## TiV₃C (Pnma, no. 62), compare: elements
LDA results
volume in LDA: 11.42 Å³ per atom
formation energy in LDA: -0.334 eV per atom

## YNi₂Ge₃ (I4/mmm, no. 139), compare: mixture
LDA results
volume in LDA: 15.62 Å³ per atom
formation energy in LDA: -0.667 eV per atom

## Li₉SrPd₃ (C2/m, no. 12), compare: elements
LDA results
volume in LDA: 16.52 Å³ per atom
formation energy in LDA: -0.279 eV per atom

## Ta₄N₅ (I4/m, no. 87), compare: mixture
LDA results
volume in LDA: 10.81 Å³ per atom
formation energy in LDA: -1.475 eV per atom

## LiSr₂Zn (Amm2, no. 38), compare: mixture
LDA results
volume in LDA: 30.99 Å³ per atom
formation energy in LDA: -0.061 eV per atom

## LaVGe₃ (P6₃/mmc, no. 194), compare: elements
LDA results
volume in LDA: 18.26 Å³ per atom
formation energy in LDA: -0.645 eV per atom
largest moment on an atom in LDA: 0.00 μB

## Zr₃AlC₂ MAX phase, compare: mixture
LDA results
volume in LDA: 15.33 Å³ per atom
formation energy in LDA: -0.802 eV per atom

## Ag₇Sn₃ (P2₁/m, no. 11), compare: elements
LDA results
volume in LDA: 18.02 Å³ per atom
formation energy in LDA: -0.011 eV per atom

## TiSi2-type TiGe₂, compare: mixture
LDA results
volume in LDA: 15.08 Å³ per atom
formation energy in LDA: -0.523 eV per atom
measured: volume = 15.97 Å³/atom (diffraction)

## Mn₅Al (Cmmm, no. 65), compare: mixture
LDA results
volume in LDA: 10.64 Å³ per atom
formation energy in LDA: -0.028 eV per atom
largest moment on an atom in LDA: 1.95 μB

## CaRh₂O₄ (Pnma, no. 62), compare: elements
LDA results
volume in LDA: 10.32 Å³ per atom
formation energy in LDA: -1.764 eV per atom
measured: volume = 10.48 Å³/atom (diffraction)

## Zr₄CoCu (P4/mcc, no. 124), compare: mixture
LDA results
volume in LDA: 17.47 Å³ per atom
formation energy in LDA: -0.231 eV per atom
largest moment on an atom in LDA: 0.00 μB

## Co₃In₂O₈ (C2/m, no. 12), compare: mixture
LDA results
volume in LDA: 10.05 Å³ per atom
formation energy in LDA: -1.543 eV per atom
largest moment on an atom in LDA: 0.32 μB

## BaAu₂Zn₃ (C2/m, no. 12), compare: structure
LDA results
volume in LDA: 20.38 Å³ per atom
formation energy in LDA: -0.405 eV per atom

## BaAu₅ (P6/mmm, no. 191), compare: mixture
LDA results
volume in LDA: 20.74 Å³ per atom
formation energy in LDA: -0.452 eV per atom
measured: volume = 21.23 Å³/atom (diffraction)

## Hf₅BN₄ (I4/m, no. 87), compare: mixture
LDA results
volume in LDA: 11.55 Å³ per atom
formation energy in LDA: -1.856 eV per atom

## YNiSi (Pnma, no. 62), compare: structure
LDA results
volume in LDA: 16.06 Å³ per atom
formation energy in LDA: -0.893 eV per atom

## Ruddlesden-Popper Sr₂IrO₄, compare: mixture
LDA results
volume in LDA: 13.20 Å³ per atom
formation energy in LDA: -2.337 eV per atom
largest moment on an atom in LDA: 0.00 μB
measured: volume = 13.89 Å³/atom (diffraction)

## V₅P₃N (P6₃/mcm, no. 193), compare: mixture
LDA results
volume in LDA: 10.90 Å³ per atom
formation energy in LDA: -1.052 eV per atom
largest moment on an atom in LDA: 0.00 μB

## τ-boride Ti₃Co₂₀B₆, compare: mixture
LDA results
volume in LDA: 9.26 Å³ per atom
formation energy in LDA: -0.425 eV per atom
largest moment on an atom in LDA: 0.85 μB

## LaCuGe₂ (Cmcm, no. 63), compare: elements
LDA results
volume in LDA: 18.95 Å³ per atom
formation energy in LDA: -0.678 eV per atom

## Zr₄CN₃ (R3̄m, no. 166), compare: mixture
LDA results
volume in LDA: 11.82 Å³ per atom
formation energy in LDA: -1.857 eV per atom

## Ta₄BTe₈ (Pbam, no. 55), compare: elements
LDA results
volume in LDA: 24.82 Å³ per atom
formation energy in LDA: -0.425 eV per atom
measured: volume = 25.30 Å³/atom (diffraction)

## LaZnC (C2/m, no. 12), compare: mixture
LDA results
volume in LDA: 18.78 Å³ per atom
formation energy in LDA: -0.210 eV per atom
largest moment on an atom in LDA: 0.00 μB

## NbNi₆Te₂ (I4mm, no. 107), compare: mixture
LDA results
volume in LDA: 14.09 Å³ per atom
formation energy in LDA: -0.245 eV per atom

## CaPd2As2 (I4/mmm), compare: mixture
LDA results
volume in LDA: 18.01 Å³ per atom
formation energy in LDA: -0.788 eV per atom

## V₄GaC₂ (Cmcm, no. 63), compare: mixture
LDA results
volume in LDA: 10.72 Å³ per atom
formation energy in LDA: -0.524 eV per atom
largest moment on an atom in LDA: 0.00 μB

## Cu2ScO4 (C2/c), compare: mixture
LDA results
volume in LDA: 9.43 Å³ per atom
formation energy in LDA: -1.902 eV per atom
largest moment on an atom in LDA: 0.22 μB

## SrCa₂Ag (Cmcm, no. 63), compare: elements
LDA results
volume in LDA: 32.90 Å³ per atom
formation energy in LDA: -0.187 eV per atom
largest moment on an atom in LDA: 0.00 μB

## Zr₄CuP (P4/mcc, no. 124), compare: mixture
LDA results
volume in LDA: 17.77 Å³ per atom
formation energy in LDA: -0.628 eV per atom

## W₁₅IrC₁₆ (Fmm2, no. 42), compare: mixture
LDA results
volume in LDA: 10.10 Å³ per atom
formation energy in LDA: -0.187 eV per atom

## Zr₄GaN₂ (Cmcm, no. 63), compare: mixture
LDA results
volume in LDA: 14.95 Å³ per atom
formation energy in LDA: -1.485 eV per atom